crystal & space group & case & functional & remark & result & experimental value \\
\hline
ordered In0.5Ga0.5Y2As3 & Cm, no. 8 & - & HISS & - & calculated smallest direct gap 0.186 eV & - \\
rock-salt gallium nitride & - & uniaxially strained by -1% along [001] & r2SCAN0 & - & calculated smallest direct gap 5.202 eV & unstrained GaN (2H, P63mc): band gap 3.39 eV (direct) \\
KTlPb2Cl6 & R3, no. 146 & (10-10) plane strained biaxially by +1% & HSE06 hybrid DFT & - & calculated smallest direct gap 3.903 eV & - \\
MgScIrGe & F-43m & - & HSE06 hybrid DFT & - & calculated smallest direct gap 1.210 eV & - \\
lead zirconate (PbZrO3) & R-3, no. 148 & keeping the CaZrO3 lattice & vdW-DF3-opt1 & - & calculated smallest direct gap 2.803 eV & - \\
MgLiCuSnS4 & I-4, no. 82 & (001) plane strained biaxially by +3% & HSE06 hybrid DFT & - & calculated smallest direct gap 2.109 eV; energy relative to the unstrained cell 7.352 meV/atom; mean in-plane stress, positive in tension 1.787 GPa & - \\
KAgPtF6 & P312, no. 149 & keeping the RbAgPtF6 lattice & HSE06 hybrid DFT & - & calculated smallest direct gap 4.229 eV & - \\
ordered AlP0.5As0.5 & P-4m2, no. 115 & - & WC & - & calculated smallest direct gap 1.346 eV & - \\
FrLi3S2 & P-3m1, no. 164 & - & DD-RSH-CAM+SOC & - & calculated smallest direct gap 5.271 eV & - \\
wurtzite aluminum nitride & P63mc, no. 186 & - & DFT-LDA & - & calculated smallest direct gap 4.365 eV & band gap 6.2 eV (wurtzite, 300 K, direct) \\
CdMgS2 & P4/mmm & - & MS2 & - & calculated smallest direct gap 1.919 eV & - \\
Mg3Ga2O6 & R3m & - & GW (G0W0@HSE06) & - & calculated smallest direct gap 5.192 eV & - \\
FrNa2AsS4 & I-42m, no. 121 & (100) plane strained biaxially by +0.75% & LDA+SOC & - & calculated smallest direct gap 2.049 eV & - \\
orthorhombic tridymite (silica) & C2221, no. 20 & (001) plane strained biaxially by -0.5% & r2SCAN+rVV10 & - & calculated smallest direct gap 6.300 eV & unstrained SiO2 (P42/mnm): optical gap 8.75 eV (single crystal, 290 K, optical absorption threshold) \\
Ag2GeS2Te & Cmc21, no. 36 & +1.5% shear, axes [010] and [001] & HLE16 & - & calculated smallest direct gap 1.346 eV & - \\
ScYSe3 & P21/m, no. 11 & - & DFT (PBEsol) & - & calculated smallest direct gap 0.848 eV & - \\
beta-white phosphorus & - & at 0.5 gigapascals & r2SCAN+D3(BJ) & - & calculated smallest direct gap 3.068 eV & P (fibrous red phosphorus, P-1) at ambient pressure: band gap 1.9 eV \\
ordered Mg0.5Hg0.5SiAs1.5P0.5 & P1, no. 1 & - & HISS & - & calculated smallest direct gap 2.171 eV; hole mass (harmonic mean over directions) 0.291 m_e & - \\
Ga3As2Sb & Pmn21, no. 31 & - & HSEsol & - & calculated smallest direct gap 0.628 eV & - \\
KLa2NbO6 & C2/m & +3% biaxial strain in the (010) plane, other dimensions held & GW (G0W0@HSE06) & - & calculated smallest direct gap 5.834 eV & - \\
orthorhombic GeS & Pnma & -0.8% uniaxial strain along [001] & r2SCANh & - & calculated smallest direct gap 1.821 eV & unstrained GeS (Pnma): smallest direct gap 1.6 eV (single crystal, room-temperature absorption) \\
calcium hexafluoroplumbate (CaPbF6) & R-3, no. 148 & - & HSE12s & - & calculated smallest direct gap 6.459 eV & - \\
ordered In0.25Al0.75Sb & I-42m, no. 121 & (100) plane strained biaxially by +1% & r2SCAN meta-GGA & - & calculated smallest direct gap 1.351 eV & - \\
SnPtS2Se2 & C2/m & +1.6% uniaxial strain along [001], other dimensions held & PBE0 & - & calculated smallest direct gap 2.273 eV & - \\
ordered Sc0.5In0.25Al0.25N & P2/m, no. 10 & uniaxially strained by +3.6% along [100] & DFT (PBEsol) & - & calculated smallest direct gap 1.536 eV & - \\
CaYPS & R3m, no. 160 & - & HLE16 & - & calculated smallest direct gap 1.945 eV & - \\
GeTiO3 & R-3, no. 148 & - & HSE06 hybrid DFT & doubtful: it relaxed to a cell whose proportions differ from the given one's by over 8% & calculated smallest direct gap 2.840 eV & - \\
B4 magnesium selenide & - & (0001) plane strained biaxially by -1% & RS-DDH & - & calculated smallest direct gap 4.304 eV & unstrained MgSe (zincblende, F-43m): band gap 4.0 eV \\
ordered Ga0.25Al0.75Sb0.75As0.25 & Pmm2, no. 25 & biaxially strained by +1.5% in the (100) plane, cell otherwise fixed & HSE06 hybrid DFT & - & calculated smallest direct gap 1.106 eV; energy relative to the unstrained cell 5.491 meV/atom; mean in-plane stress, positive in tension 2.059 GPa & - \\
ordered ZrSe0.75S1.25 & Cm, no. 8 & - & HSE06+D3(BJ) & - & calculated smallest direct gap 1.191 eV; hole mass (harmonic mean over directions) 0.488 m_e & - \\
GaAl5N6 & P3m1, no. 156 & under uniaxial strain of -3% in the [0001] direction, other dimensions fixed & HSE06 hybrid DFT & - & calculated smallest direct gap 4.940 eV & - \\
MgTiIrAl & F-43m, no. 216 & (001) plane strained biaxially by +0.8% & HSE06 hybrid DFT & - & calculated smallest direct gap 1.816 eV & - \\